DFT results

DFT-LDA run on MgCd₂HgTe₄ (Pm, monoclinic) finished: unit cell dimension a = 7.839 angstrom, cell length b = 4.552 angstrom, c-axis length = 7.857 angstrom, calculated density = 6.025 g/cm3, average nearest-neighbor distance ⟨dNN⟩ = 2.773 angstrom, β angle of the conventional unit cell = 109.3 deg
DFT (PBEsol) run on MnP-type NiSi (Pnma, orthorhombic), external pressure of 1.5 GPa finished: unit cell dimension a = 5.102 angstrom, cell length b = 3.349 angstrom, c-axis length = 5.484 angstrom, calculated density = 6.152 g/cm3, average nearest-neighbor distance ⟨dNN⟩ = 2.261 angstrom [measured: NiSi (B31 (MnP type), Pnma) at ambient pressure: density 5.86 g/cm³; NiSi (orthorhombic Pnma): a = 5.178, b = 3.331 Å (Pnma setting, powder XRD, on the paper's own axes)]
DFT (PBE) run on Hf₄ZrC₄O (R3m, rhombohedral), uniaxially strained by +1.6% along [11̄00] finished: unit cell dimension a = 3.330 angstrom, c-axis length = 39.99 angstrom, calculated density = 11.38 g/cm3, average nearest-neighbor distance ⟨dNN⟩ = 2.283 angstrom, shortest Hf nearest-neighbour distance = 2.231 angstrom, maximum first-shell bond length around hafnium = 2.413 angstrom
DFT (r2SCAN) run on HfNb₇C₂N₆ (Pmm2, orthorhombic) finished: unit cell dimension a = 4.411 angstrom, cell length b = 4.418 angstrom, c-axis length = 9.018 angstrom, calculated density = 8.853 g/cm3, average nearest-neighbor distance ⟨dNN⟩ = 2.207 angstrom, shortest Nb nearest-neighbour distance = 2.193 angstrom
DFT-LDA run on In₂AlPAs₂ (Cm, monoclinic), uniaxially strained by +1.6% along [010] finished: unit cell dimension a = 13.58 angstrom, cell length b = 4.185 angstrom, c-axis length = 5.760 angstrom, calculated density = 4.895 g/cm3, average nearest-neighbor distance ⟨dNN⟩ = 2.442 angstrom, shortest Al nearest-neighbour distance = 2.344 angstrom
DFT (PBE) run on LiCdCoF6 (P-31c), spins ferromagnetic finished: unit cell dimension a = 5.166 angstrom, c-axis length = 9.703 angstrom, calculated density = 4.328 g/cm3, average nearest-neighbor distance ⟨dNN⟩ = 1.988 angstrom [measured: LiCdCoF6 (LiCaAlF6 type, P-31c): a = 5.086 Å]
PBE+D3(BJ) run on TiMoS2Te2 (P-6m2) finished: unit cell dimension a = 3.401 angstrom, c-axis length = 12.41 angstrom, calculated density = 6.184 g/cm3, average nearest-neighbor distance ⟨dNN⟩ = 2.579 angstrom, shortest S nearest-neighbour distance = 2.453 angstrom, maximum first-shell bond length around sulfur = 2.453 angstrom
DFT (PBEsol) run on PbCdSn₂S₄ (C2/m, monoclinic) finished: unit cell dimension a = 13.27 angstrom, cell length b = 4.050 angstrom, c-axis length = 7.074 angstrom, calculated density = 6.088 g/cm3, average nearest-neighbor distance ⟨dNN⟩ = 2.757 angstrom, β angle of the conventional unit cell = 100.5 deg
DFT (r2SCAN) run on Li₂W₂O₇ (P1̄, triclinic) finished: unit cell dimension a = 5.072 angstrom, cell length b = 7.048 angstrom, c-axis length = 8.343 angstrom, calculated density = 6.010 g/cm3, average nearest-neighbor distance ⟨dNN⟩ = 1.832 angstrom, shortest O nearest-neighbour distance = 1.740 angstrom [measured: a = 5.056, b = 7.05, c = 8.29 Å (single crystal, single-crystal X-ray diffraction, on the paper's own axes)]
DFT (PBEsol) run on β′-NbRu finished: unit cell dimension a = 3.030 angstrom, c-axis length = 3.366 angstrom, calculated density = 10.43 g/cm3, average nearest-neighbor distance ⟨dNN⟩ = 2.724 angstrom [measured: a = 3.053, c = 3.408 Å (diffraction)]
DFT (PBEsol) run on Sn₃SiGe₄ (P3m1, trigonal), -3.6% (112̄0) biaxial strain finished: unit cell dimension a = 4.132 angstrom, c-axis length = 13.35 angstrom, calculated density = 5.503 g/cm3, average nearest-neighbor distance ⟨dNN⟩ = 2.481 angstrom, shortest Sn nearest-neighbour distance = 2.569 angstrom, maximum first-shell bond length around tin = 2.760 angstrom
DFT (PBE) run on CdMnO2 (C2/m) finished: unit cell dimension a = 5.662 angstrom, cell length b = 3.228 angstrom, c-axis length = 5.757 angstrom, calculated density = 6.702 g/cm3, average nearest-neighbor distance ⟨dNN⟩ = 2.243 angstrom, β angle of the conventional unit cell = 110.2 deg
DFT (PBE) run on CeNO₄ (Cmcm, orthorhombic), uniaxially strained by -1.5% along [100] finished: unit cell dimension a = 5.206 angstrom, cell length b = 9.215 angstrom, c-axis length = 8.443 angstrom, calculated density = 3.577 g/cm3, average nearest-neighbor distance ⟨dNN⟩ = 1.567 angstrom, shortest N nearest-neighbour distance = 1.294 angstrom
DFT (PBEsol) run on B2 TiRu (Pm3̄m, cubic), external pressure of 7.5 GPa finished: unit cell dimension a = 3.014 angstrom, calculated density = 9.032 g/cm3, average nearest-neighbor distance ⟨dNN⟩ = 2.610 angstrom, shortest Ti nearest-neighbour distance = 2.610 angstrom, maximum first-shell bond length around titanium = 2.610 angstrom, ΔV/V = -2.971 % [measured: TiRu (CsCl type, Pm-3m) at ambient pressure: a = 3.06 Å]
DFT (PBEsol) run on AuCu3-type YSn₃ (Pm3̄m, cubic) finished: unit cell dimension a = 4.645 angstrom, calculated density = 7.373 g/cm3, average nearest-neighbor distance ⟨dNN⟩ = 3.285 angstrom, shortest Y nearest-neighbour distance = 3.285 angstrom, maximum first-shell bond length around yttrium = 3.285 angstrom [measured: a = 4.667 Å (experimental value quoted from Kawashima et al.)]
DFT (PBEsol) run on Tl2BiSbSe4 (C2/m), +1% biaxial strain in the (010) plane finished: unit cell dimension a = 15.09 angstrom, cell length b = 4.169 angstrom, c-axis length = 7.343 angstrom, calculated density = 7.688 g/cm3, average nearest-neighbor distance ⟨dNN⟩ = 2.975 angstrom, shortest Se nearest-neighbour distance = 2.891 angstrom
DFT (PBE) run on ZrPtS₄, 2D form, uniaxial Δa/a0 = +0.8%, with a the shortest lattice vector finished: unit cell dimension a = 3.661 angstrom, cell length b = 5.945 angstrom, average nearest-neighbor distance ⟨dNN⟩ = 2.461 angstrom, thickness between the outermost atoms = 2.971 angstrom, shortest Zr nearest-neighbour distance = 2.573 angstrom, maximum first-shell bond length around zirconium = 2.577 angstrom
DFT (r2SCAN) run on Ag₁₂Sn₃Sb (Pmm2, orthorhombic), uniaxially strained by +1.6% along [001] finished: unit cell dimension a = 4.787 angstrom, cell length b = 6.013 angstrom, c-axis length = 10.59 angstrom, calculated density = 9.651 g/cm3, average nearest-neighbor distance ⟨dNN⟩ = 2.951 angstrom, shortest Sn nearest-neighbour distance = 2.954 angstrom
rVV10 run on ZrPdS₄ (P2/m, monoclinic), +2.4% (100) biaxial strain finished: unit cell dimension a = 5.513 angstrom, cell length b = 3.758 angstrom, c-axis length = 6.190 angstrom, calculated density = 4.221 g/cm3, average nearest-neighbor distance ⟨dNN⟩ = 2.505 angstrom, shortest Pd nearest-neighbour distance = 2.479 angstrom
PBE+U run on Na₂Ni₂Ge₂O₇ (Ama2, orthorhombic) finished: unit cell dimension a = 14.14 angstrom, cell length b = 9.514 angstrom, c-axis length = 5.290 angstrom
DFT (PBE) run on TlInP₂ (R3m, rhombohedral) finished: unit cell dimension a = 4.268 angstrom, c-axis length = 20.90 angstrom, calculated density = 5.757 g/cm3, average nearest-neighbor distance ⟨dNN⟩ = 2.598 angstrom, shortest P nearest-neighbour distance = 2.582 angstrom, maximum first-shell bond length around phosphorus = 2.646 angstrom
DFT (PBEsol) run on Zr₅Sn₃Se (P6₃/mcm, hexagonal) finished: unit cell dimension a = 8.542 angstrom, c-axis length = 5.983 angstrom, calculated density = 7.829 g/cm3, average nearest-neighbor distance ⟨dNN⟩ = 2.835 angstrom, shortest Zr nearest-neighbour distance = 2.692 angstrom, maximum first-shell bond length around zirconium = 3.202 angstrom
PBE+U run on K₂MnO₃ (Cmcm, orthorhombic) finished: unit cell dimension a = 10.07 angstrom, cell length b = 6.944 angstrom, c-axis length = 5.479 angstrom
DFT (PBEsol) run on NaLiNb₂O₆ (R3, rhombohedral) finished: unit cell dimension a = 5.273 angstrom, c-axis length = 14.82 angstrom, calculated density = 4.352 g/cm3, average nearest-neighbor distance ⟨dNN⟩ = 1.962 angstrom